Calculated properties

compound	symmetry	case	method	volume [Å³/atom]	experiment
lead zirconate titanate 50/50	Pmm2, No. 25	initialized in orthorhombic Pmm2	PBEsol+U	14	-
orthorhombic germanium(II) telluride	-	(001) biaxial strain, ε = -1%	rev-vdW-DF2	26	unstrained GeTe (Fm-3m): volume = 27.27 Å³/atom (diffraction)
ordered Ta<sub>0.5</sub>Nb<sub>0.5</sub>Te<sub>4</sub>	P422, No. 89	-	PBE	30	-
spinel magnesium gallium oxide	-	-	revPBE	11	-
ordered Hf<sub>0.25</sub>Zr<sub>0.75</sub>O<sub>2</sub>	P1, No. 1	(001) biaxial strain, ε = -3%	PBE	12	-
Ta<sub>3</sub>W<sub>2</sub>C<sub>5</sub>	Immm, No. 71	-	MACE-MPA-0 (machine-learned potential)	11	-
BaPtSb	P-6m2, No. 187	-	PBEsol	29	-
B<sub>2</sub>NP	Amm2, No. 38	-	LDA	12	-
zinc-blende MgSe	F-43m	-	LDA	26	-
VWO5	Pmn21	at 6 GPa	PBEsol	12	-
orthorhombic stannous selenide	Pnma, No. 62	-	r2SCAN+rVV10	27	SnSe (Fm-3m): volume = 27.27 Å³/atom (diffraction)
ScMn4Al8	I4/mmm	-	PBE	14	volume = 14.99 Å³/atom (diffraction)